Within GW (G0W0 from PBE), ordered Al0.5Ga1.5O3 (Cm) is found to have a calculated band gap of 4.76 eV. Measurements on Al0.5Ga1.5O3 (alloy, monoclinic beta, C2/m) find a band gap of 5.15 eV (film, XPS energy loss onset).
A sheet of stannous oxide (SnO) (uniaxially strained in-plane by +1.6%, normal to a shortest lattice vector) was studied in PBEsol, where its electron affinity (EA) equals 2.53 eV.
Within PBE+U, the gadolinium iridium germanide Gd4Ir9Ge5 (R-3m) is found to have a total magnetic moment per atom of 1.58 μB per atom.
Within rVV10, TaMoS2Te2 (P3m1) is found to have an elastic stiffness constant C33 of 59.32 GPa and an elastic stiffness constant C44 of 11.42 GPa.
Within SCAN, the niobium selenide Nb4Se3 (R-3m) is found to have a near-Fermi-level density of states (DOS, window half-width ≈ 0.2 eV) of 0.692 states/eV per atom.
Be2Zn2STe3 (Cm) was studied in AM05, where its cell volume per atom equals 23.0 A^3/atom.
HgCdS2 (P63mc) (+2.25% shear strain between [0001] and [11-20]) was studied in B3PW91, where its calculated band gap equals 1.33 eV.
Se5S (P1) (uniaxial strain ε = -1% along [001]) was studied in LDA, where its electron effective mass equals 0.10 m_e.
Within WC, the zirconium tantalum tungsten silicide ZrTaW2Si8 (C222) (uniaxial strain ε = -3% along [100]) is found to have a near-Fermi-level density of states (DOS, window half-width ≈ 0.4 eV) of 0.380 states/eV per atom.
Within PET-OMAD-S (machine-learned potential), the cadmium zinc oxide CdZn5O6 (Cm) is found to have a cell volume per atom of 12.5 A^3/atom.
ordered Cd0.5Zn0.5O (R3m) (uniaxial strain ε = +1% along [0001]) was studied in B3LYP, where its calculated band gap equals 1.68 eV.
Within PET-OMAD-S (machine-learned potential), HfSiCSn (Pmm2) is found to have a cell volume per atom of 17.9 A^3/atom.
Within PET-OMAD-S (machine-learned potential), the hafnium vanadium silicide HfV3Si4 (Pmm2) is found to have a bulk modulus of 156 GPa.
Within r²SCAN, the cesium sodium nickel oxide Cs2Na4Ni2O5 (P42/mnm) is found to have a total magnetic moment per atom of 0.00 μB per atom.
the silver zinc indium sulfide Ag2ZnIn2S5 (P3m1) ((0001)-plane biaxial strain: +4.5%, cell clamped out of plane) was studied in LDA, where its near-Fermi-level density of states (DOS, window half-width ≈ 0.4 eV) equals 0.350 states/eV per atom.
Within MACE-MPA-0 (machine-learned potential), copper(II) telluride (CuTe) (P63/mmc) (remark: doubtful: it includes the strain energy of another functional's geometry) is found to have a heat of formation of 0.02 eV atom⁻¹. In experiments on CuTe (Pmmn), the formation enthalpy is -0.13 eV/atom (298 K).
Within r²SCAN, rock-salt calcium monotelluride is found to have a directional harmonic mean hole mass ⟨1/m_h*⟩⁻¹ of 0.352 m_e.
LiSrZrNbO6 (F-43m) was studied in PBEsol (remark: without LO-TO splitting), where its highest optical phonon frequency at Γ equals 900 cm^-1.
the Co-Pt-Cu compound CoPtCu (P3m1) was studied in PBEsol (remark: doubtful: it includes the strain energy of another functional's geometry), where its heat of formation equals 0.06 eV atom⁻¹.
ordered PbS0.25Se0.75 (P-6m2) was studied in r²SCAN, where its mean clamped-ion dielectric constant equals 9.516 and its directionally averaged long-wavelength refractive index equals 3.085.
Within PBE, Cr2PI (Pmn21) is found to have a unit cell dimension a of 3.774 Å, a cell parameter along the b axis of 6.686 Å, a lattice constant c of 6.316 Å, a mass density of 5.458 g/cm³ and an average nearest-neighbour interatomic distance of 2.559 Å.
Within rVV10, AgGaSSe (P-6m2) is found to have a cell volume per atom of 25.4 A^3/atom.
Within MACE-MPA-0 (machine-learned potential), the copper cadmium tin oxide Cu2CdSnO4 (P-3m1) (+1% equibiaxial strain in (10-10)) is found to have an elastic strain energy of 1.739 meV atom⁻¹ and an average in-plane stress (σ_xx + σ_yy)/2 (tensile > 0) of 1.839 GPa.
Within PBEsol, Zn4S2SeTe (Pmm2) (-3% equibiaxial strain in (010)) (remark: doubtful) is found to have a static dielectric constant ε_0 of 10.1.
the Fe-Co-Ni compound Fe6CoNi (Amm2) was studied in PBEsol, where its near-Fermi-level density of states (DOS, window half-width ≈ 0.2 eV) equals 1.023 states/eV per atom, its spin polarization ratio near the Fermi energy equals -32.74 % and its largest local spin magnetic moment μ_spin equals 2.488 Bohr magnetons.
Within PET-OMAD-S+D3(BJ) (machine-learned potential), BiSbTe3 (P21/m) is found to have a Voigt–Reuss–Hill shear modulus of 20.23 GPa, an E_VRH of 52.71 GPa and a Poisson's ratio ν_H in the Hill approximation of 0.303.
Within GFN1-xTB (tight binding), ordered MoS0.25Se1.75 (Pm) ((001)-plane biaxial strain: +1.5%, cell clamped out of plane) (remark: doubtful: it relaxed to a cell whose proportions differ from the given one's by over 8%) is found to have a directional harmonic mean hole mass ⟨1/m_h*⟩⁻¹ of 1.259 m_e, an elastic strain energy of 4.439 meV atom⁻¹ and an average in-plane stress (σ_xx + σ_yy)/2 (tensile > 0) of 2.291 GPa.
Within WC, body-centered tetragonal indium metal (remark: doubtful) is found to have a near-Fermi-level density of states (DOS, window half-width ≈ 0.4 eV) of 0.488 states/eV per atom.
Lu2CdS4 thiospinel was studied in CHGNet 0.3.0 (machine-learned potential), where its cell volume per atom equals 24.6 A^3/atom. Experimentally, it has a volume of 23.41 Å³/atom (diffraction).
Zr4ZnGeC2 (P-6m2) (+1.2% uniaxial strain along [11-20]) was studied in PBE, where its near-Fermi-level density of states (DOS, window half-width ≈ 0.2 eV) equals 0.563 states/eV per atom, its elastic strain energy equals 1.132 meV atom⁻¹ and its uniaxial stress (+ tensile, − compressive) equals 2.105 GPa.
Within PBE+U, Ag2Fe2Si2O7 (Ama2) is found to have a cell volume per atom of 13.7 A^3/atom.
the sodium manganese cobalt arsenide Na2MnCoAs2 (P-4m2) (-1.6% equibiaxial strain in (110)) was studied in PBEsol (remark: doubtful), where its cell volume per atom equals 17.1 A^3/atom.